DFT results

| formula | symmetry | system | functional | remark | highest Γ-point phonon frequency [1/cm] | measured |
|---|---|---|---|---|---|---|
| RuNbVTa | P4mm | same cell size and shape as TaVMoRu | r2SCAN meta-GGA | without LO-TO splitting | 301 | - |
| ZnEuSi | P6_3/mmc | - | HSE06 hybrid DFT | without LO-TO splitting | 300 | - |
| Cu2BaBP | I4mm | - | HSE06 hybrid DFT | without LO-TO splitting | 416 | - |
| GaCsAsH | P3m1 | - | PET-OMat-S (machine-learned potential) | without LO-TO splitting | 1533 | - |
| AgF2H | P6_3/mmc | - | DFT (PBEsol) | without LO-TO splitting | 2129 | - |
| SnCa | Cmcm | - | PET-OMAD-S (machine-learned potential) | without LO-TO splitting | 181 | - |
| ZnBeS2 | P-4m2 | -3% isotropic strain within the (001) plane | DFT (PBEsol) | without LO-TO splitting | 600 | - |
| ordered Mg0.75Cd0.25S | P-4m2 | - | PBE0-1/3 | without LO-TO splitting | 403 | - |
| SrZrPd2 | P4/mmm | -1% biaxial strain in the (001) plane | rev-vdW-DF2 | without LO-TO splitting | 179 | - |
| rock-salt titanium(IV) carbide | - | uniaxial [001] strain of +0.75% | MEAM (force field) | without LO-TO splitting | 702 | - |
| ordered In0.25Ga0.75N | R3m | - | PBEsol0 | without LO-TO splitting | 757 | - |
| InAl3P3Sb | Pmm2 | +1.5% biaxial strain in the (001) plane | HSE06 hybrid DFT | without LO-TO splitting | 422 | - |
| RhKTe2 | P-3m1 | - | HSE06 hybrid DFT | without LO-TO splitting | 210 | - |
| ordered Al0.2Ga0.8N | I4/m | - | DFT (PBEsol) | without LO-TO splitting | 599 | - |
| tetragonal copper tetraiodomercurate | - | uniaxial [001] strain of +1.5% | DFT-LDA | without LO-TO splitting | 163 | - |
| GaZnPdBa | R3m | - | PET-MAD-S 1.6 (machine-learned potential) | without LO-TO splitting | 193 | - |
| Al3GaAs2Sb2 | P3m1 | shear strain of +3.38% between the [0001] and [11-20] directions | PET-OMat-S (machine-learned potential) | without LO-TO splitting | 353 | - |
| CoCu3 | R-3m | on the lattice of CoPt3 | EAM (force field) | without LO-TO splitting | 201 | - |
| BeSnSe2 | P6_3mc | - | r²SCAN+rVV10 | without LO-TO splitting | 485 | - |
| OsOCl2 | Immm | - | HSE06+D3(BJ) | without LO-TO splitting | 900 | - |
| CuAu2FrSe2 | C2/m | uniaxial [010] strain of -2% | DFT (PBEsol) | without LO-TO splitting | 305 | - |
| SrHe2TiF6 | Fm-3m | on the lattice of CaHe2TiF6 | r2SCAN meta-GGA | without LO-TO splitting | 729 | - |
| CuPdHf4 | P4/mmm | - | SevenNet-0 (machine-learned potential) | without LO-TO splitting | 146 | - |
| In3AlSbAs3 | Pmm2 | - | r2SCAN meta-GGA | without LO-TO splitting | 328 | - |
| Sn2Mg2P3As | C2 | - | PBEsol+D3(BJ) | without LO-TO splitting | 370 | - |
| Y4AsBiSb2 | Cmmm | -3.6% isotropic strain within the (001) plane | HSE06 hybrid DFT | without LO-TO splitting | 219 | - |
| Sn2Si3Ge3 | Pm | +2% uniaxial strain along [001], other dimensions held | r2SCAN meta-GGA | without LO-TO splitting | 383 | - |
| CuInPbTe3Se | P1 | on the lattice of CuInSnTe3Se | DFT (PBEsol) | without LO-TO splitting | 199 | - |
| GaIn2F5 | I4mm | - | r²SCAN+rVV10 | without LO-TO splitting | 588 | - |
| SnGeSiO6 | P312 | -1.5% biaxial strain in the (0001) plane | DFT (PBEsol) | without LO-TO splitting | 772 | - |
| ZnBa2Te2F2 | P-4m2 | shear strain of +3.38% between the [001] and [100] directions | DFT (PBEsol) | without LO-TO splitting | 256 | - |
| wurtzite cadmium monosulfide | - | uniaxial [0001] strain of +2% | DFT (PBEsol) | without LO-TO splitting | 291 | CdS (F-43m): highest zone-centre phonon = 246 cm⁻¹ (film, 4.1 nm, 100 K, in situ resonant Raman) |